First-principles data

As measured, NaNO2 (Imm2) has a = 3.502, b = 5.379, c = 5.521 Å (30 K, diffraction, on the paper's own axes).
Task: estimate the revPBE result for NaNO2 (Imm2).
Answer: unit-cell parameter a 3.821 angstrom, b-axis length 5.578 angstrom and c lattice constant 5.737 angstrom

Task: estimate the vdW-DF3-opt2 result for jadarite NaLiHSiB₃O₈.
Answer: unit-cell parameter a 6.734 angstrom, b-axis length 13.844 angstrom, c lattice constant 7.657 angstrom and lattice angle β 124.07 deg